DFT results

At the DFT (PBEsol) level, Ag3CsSe2 (space group P-3m1, trigonal) shows an elastic constant C13 of 9.30 GPa, an elastic constant C33 of 9.66 GPa, an elastic constant C44 of 10.73 GPa, a Poisson's ratio (Hill average) of 0.248, a longitudinal speed of sound in a polycrystal of 2.067 km/s and a transverse speed of sound in a polycrystal of 1.197 km/s. At the AM05 level, GaMnGe (space group Fmmm, orthorhombic) (remark: doubtful: the result may owe much to the strain of another method's geometry) shows a net moment of 0.7 μB per atom. In the lab, GaMnGe (P4/nmm) shows a saturation moment per atom of 0.5533 μB (4.2 K, saturation magnetization). At the DFT-LDA level, CsAsS2 (space group R-3m, rhombohedral) shows a theoretical band gap of 0.9 eV. According to HSE06 hybrid DFT, PtSi3C3Sn (space group Pm, monoclinic) has a density of states within about 0.2 eV of the Fermi level of 0.133 states/eV per atom.